Formula, Space group, Case, Method, "Calculated direct gap E_g,dir [eV]", experimental value
Cd2SeTe, P-4m2, -, DFT-HSE06, 1.121, -
ordered Hf₀.₅Zr₀.₅Se₂, P2₁/m, [100] axis strained uniaxially by -2%, DFT-PBE, 0.770, -
In3GaP4, R3m, -, DFT-PBEsol, 0.490, "In0.75Ga0.25P (P63mc): band gap 1.6 eV (nanostructure, 10 K, photoluminescence assigned to band-to-band emission)"
tetragonal potassium metaniobate, -, [100] axis strained uniaxially by +2%, HSE06@PBE, 4.210, -
Ga₃PAs₂, P3m1, -, DFT-HSE06, 1.378, -
SnAl₂BaO₆, R32, external pressure of 2.5 GPa, DFT-PBEsol, 0.305, -
Ga₂AlN₃, P6̄m2, -, DFT (LDA), 2.001, "Ga2AlN3 (alloy, P63mc): band gap 4.09 eV (film, photoluminescence peak)"
zinc-blende beryllium selenide, -, applied [110]–[001] shear of +1.5%, GW (G0W0@PBE), 5.720, "unstrained BeSe (zincblende, F-43m): smallest direct gap 5.5 eV (direct gap at zone centre)"
ordered In₀.₅Al₀.₅P, P4̄m2, "uniaxial ε_[001] = -3%, ε_⊥ = 0", DFT-PBE, 1.757, "In0.5Al0.5P (zincblende random alloy, F-43m): smallest direct gap 2.6 eV (film, low-temperature optical absorption)"
KH₂PO₃S, Cm, "+1% (010) biaxial strain, out-of-plane dimension fixed", PBE0@PBE, 6.746, -
ordered Ga₀.₅Al₀.₅N, P3m1, +2% equibiaxial strain in (0001), HSE06@PBE, 3.685, -
Zn₃O₂S, Imm2, external pressure of 6 GPa, DFT (LDA), 0.800, -